With r2SCAN, we obtain for neutral interstitial nitrogen in intermetallic Pt3Ag4 (space group No. 146) (calculated in a cell of 28 atoms) a near-Fermi-level density of states (DOS, window half-width ≈ 0.4 eV) of 0.467 states/eV per atom.
Calculations on Ir substituting for Sn in A15 Mo3Sn (space group Pm-3n) (1 in 8) with HISS yield a near-Fermi-level density of states (DOS, window half-width ≈ 0.4 eV) of 0.456 states/eV per atom.
With r2SCAN, we obtain for a neutral Ga-on-Rh antisite (6-fold site) in Rh5GaS8 (space group F222) (28-atom cell) a near-Fermi-level density of states (DOS, window half-width ≈ 0.4 eV) of 0.405 states/eV per atom.
Calculations on PdNi3GeSi3 (space group No. 6) with r2SCAN yield a near-Fermi-level density of states (DOS, window half-width ≈ 0.4 eV) of 0.293 states/eV per atom.
Calculations on bunsenite (NiO) with PBEsol (remark: not the ground state) yield a near-Fermi-level density of states (DOS, window half-width ≈ 0.4 eV) of 0.904 states/eV per atom and a maximum local spin moment of 0.806 Bohr magnetons. In the lab, it shows an ordered moment of 1.77 μB (rocksalt (cubic), antiferromagnetic, for Ni).
With PBEsol, we obtain for intermetallic Ba2Ag3GaAl4 (space group No. 115) a near-Fermi-level density of states (DOS, window half-width ≈ 0.4 eV) of 0.572 states/eV per atom.
Calculations on intermetallic WPt14Pd (space group No. 123) with PBEsol yield a near-Fermi-level density of states (DOS, window half-width ≈ 0.4 eV) of 1.197 states/eV per atom.
With HSE06, we obtain for tantalum niobium tungsten selenide (TaNbW2Se8) (space group No. 156) a near-Fermi-level density of states (DOS, window half-width ≈ 0.4 eV) of 0.309 states/eV per atom.